| Compound | Space group | Functional | Remark | Result | measured |
|---|---|---|---|---|---|
| monoclinic Na$_3$GdI$_6$ | No. 14 | r2SCAN+rVV10 | the magnetic order is undecided | largest atomic moment 7.00 μB; magnetisation 0.22 T; lead of parallel spins over the best other order 0.0 meV per magnetic atom | - |
| orthorhombic MoIn$_{15}$As$_{16}$ | No. 42 | HSEsol | - | largest atomic moment 1.71 μB; magnetisation 0.04 T | - |
| hexagonal Nb$_4$VS$_8$ | No. 194 | r2SCAN | the magnetic order is undecided | largest atomic moment 1.77 μB; magnetisation 0.09 T; size of the spin polarisation at Fermi level 11 %; lead of parallel spins over the best other order -1 meV per magnetic atom | - |
| orthorhombic Ba$_4$CaCuSi$_8$B$_4$O$_{28}$ | No. 42 | r2SCAN | the magnetic order is undecided | largest atomic moment 0.71 μB; magnetisation 0.02 T; lead of parallel spins over the best other order 0.0 meV per magnetic atom | - |
| monoclinic Sr$_{16}$V$_7$MoO$_{32}$ | No. 12 | HSEsol | the magnetic order is undecided | largest atomic moment 1.28 μB; magnetisation 0.15 T; lead of parallel spins over the best other order 2 meV per magnetic atom | - |
| trigonal palladium(II,IV) fluoride (PdF$_3$) | No. 150 | r2SCAN | - | largest atomic moment 1.24 μB; magnetisation 0.07 T; size of the spin polarisation at Fermi level 100 %; lead of parallel spins over the best other order 78 meV per magnetic atom | PdF3 (phase not stated): saturation moment per atom = 0.225 μB (4.2 K); PdF3 (R-3): ordered moment = 1.75 μB (powder, for Pd, neutron diffraction) |
| tetragonal Ba$_2$NbO$_4$ | No. 139 | r2SCAN | - | largest atomic moment 0.30 μB; magnetisation 0.00 T; size of the spin polarisation at Fermi level 0.00 %; lead of parallel spins over the best other order -9 meV per magnetic atom | - |
| GdScO3 | P63cm | r2SCAN | the magnetic order is undecided | largest atomic moment 6.86 μB; magnetisation 0.40 T; lead of parallel spins over the best other order -4 meV per magnetic atom | - |